{"compound": "Lu2C3N6", "space_group": "No. 167", "system": "+0.8% uniaxial strain along [1-100]", "method": "PET-OMAD-S (machine-learned potential)", "atomic volume [Å³/atom]": 14.9, "measured": "unstrained Lu2C3N6 (R-3c): volume 15.13 Å³/atom (293 K, diffraction)"}
{"compound": "MnFe3", "space_group": "P63/mmc", "method": "r2SCAN meta-GGA", "DOS within ~0.2 eV of E_F [states/eV per atom]": 0.672, "near-E_F spin polarization [%]": -57.97, "largest local spin magnetic moment μ_spin [μ_B]": 3.810}
{"compound": "Bi4Sb2S3", "space_group": "P-3m1", "system": "+0.75% biaxial strain in the (0001) plane", "method": "r2SCAN+D3(BJ)", "strain energy [meV per atom]": 0.963, "average in-plane normal stress (+ tensile, − compressive) [GPa]": 0.723}
{"compound": "wolframite-type ScNbO4", "space_group": "P2/c", "system": "+1% biaxial strain in the (001) plane", "method": "r2SCAN meta-GGA", "lattice constant a [Å]": 4.870, "cell parameter along the b axis [Å]": 5.745, "c [Å]": 5.049, "theoretical density [g/cm3]": 4.747, "average nearest-neighbor distance ⟨d_NN⟩ [Å]": 1.945, "shortest bond length from Sc to its first coordination sphere [Å]": 2.069}
{"compound": "CaRuSi2", "space_group": "No. 123", "method": "HSE12+SOC", "DOS within ~0.2 eV of E_F [states/eV per atom]": 0.199, "mean Fermi velocity ⟨v_F⟩ [10⁵ m/s]": 3.144}
{"compound": "chalcopyrite Ga0.5Al0.5P", "method": "BLYP", "static dielectric constant ε_0": 11.8}
{"compound": "MoZn2Al", "space_group": "No. 123", "method": "DFT (PBEsol)", "ΔH_f [eV atom⁻¹]": -0.09}
{"compound": "Sr3AlO", "space_group": "Pm-3m", "method": "DFT-LDA", "atomic volume [Å³/atom]": 25.6}
{"compound": "Ni2In3", "space_group": "No. 164", "system": "-0.8% uniaxial strain along [11-20]", "method": "r2SCAN meta-GGA", "remark": "without LO-TO splitting", "top zone-centre optical mode [1/cm]": 207}
{"compound": "BaSrB2Se5", "space_group": "No. 1", "system": "on the lattice of BaSrB2S5", "method": "DFT (PBEsol)", "remark": "without LO-TO splitting", "top zone-centre optical mode [1/cm]": 813}
{"compound": "HfTiSi2C4", "space_group": "No. 156", "method": "r2SCAN meta-GGA", "frequency of the lowest Γ-point optical mode (negative values denote imaginary frequencies) [1/cm]": 48.06, "mean high-frequency relative permittivity": 11.02, "polarization-averaged long-wavelength refractive index": 3.319}
{"compound": "Al2S2ClBr", "space_group": "No. 8", "method": "HSE06+D3", "frequency of the lowest Γ-point optical mode (negative values denote imaginary frequencies) [1/cm]": 51.36}
{"compound": "HgZn5S6", "space_group": "No. 156", "method": "r2SCAN+rVV10", "electron effective mass m* [mₑ]": 0.19}
{"compound": "KB2BiO6", "space_group": "R-3", "method": "SevenNet-l3i5 (machine-learned potential)", "elastic modulus C44 [GPa]": 16.42, "isotropic Poisson ratio (VRH)": 0.264, "polycrystalline longitudinal elastic wave velocity v_l [km s⁻¹]": 4.266, "shear sound speed (polycrystalline) [km s⁻¹]": 2.416, "θ_D from elastic constants [K]": 330.3}
{"compound": "Ti6CN5", "space_group": "No. 162", "method": "rSCAN", "DOS within ~0.4 eV of E_F [states/eV per atom]": 0.329}
{"compound": "CaAu2Si", "space_group": "No. 166", "method": "PET-MAD-S 1.6 (machine-learned potential)", "remark": "without LO-TO splitting", "top zone-centre optical mode [1/cm]": 247}
{"compound": "hexagonal dinickel silicide", "method": "HSE06 hybrid DFT", "DOS within ~0.2 eV of E_F [states/eV per atom]": 0.372}
{"compound": "Cs2KAl3Bi3H3", "space_group": "R3", "method": "r2SCANh", "calculated VBM–CBM gap [eV]": 1.41}
{"compound": "baddeleyite-type titanium dioxide", "space_group": "No. 14", "method": "r2SCAN+D3(BJ)", "remark": "without LO-TO splitting", "top zone-centre optical mode [1/cm]": 803, "measured": "TiO2 (rutile, P42/mnm): highest zone-centre phonon 826 cm⁻¹ (Raman)"}
{"compound": "TaIr", "space_group": "No. 62", "method": "HSE06 hybrid DFT", "remark": "doubtful: it includes the strain energy of another functional's geometry", "ΔH_f [eV atom⁻¹]": -0.74}
{"compound": "NbRu2Pt", "space_group": "No. 123", "system": "+3.38% shear strain between [100] and [001]", "method": "DFT (PBEsol)", "DOS within ~0.2 eV of E_F [states/eV per atom]": 0.767, "mean Fermi velocity ⟨v_F⟩ [10⁵ m/s]": 4.620, "strain energy [meV per atom]": 11.94, "σ_shear [GPa]": 7.760}
{"compound": "CsC2O2", "space_group": "No. 12", "system": "-1.2% uniaxial strain along [010]", "method": "DFT (PBEsol)", "strain energy [meV per atom]": 0.224, "uniaxial stress (+ tensile, − compressive) [GPa]": -0.321}
{"compound": "NaSrGaF6", "space_group": "No. 149", "method": "DFT (PBEsol)", "frequency of the lowest Γ-point optical mode (negative values denote imaginary frequencies) [1/cm]": 55.80, "mean high-frequency relative permittivity": 2.089, "polarization-averaged long-wavelength refractive index": 1.445, "optical birefringence (extraordinary minus ordinary)": -0.001}
{"compound": "HfZnBi", "space_group": "No. 139", "method": "HSE06 hybrid DFT", "atomic volume [Å³/atom]": 22.6}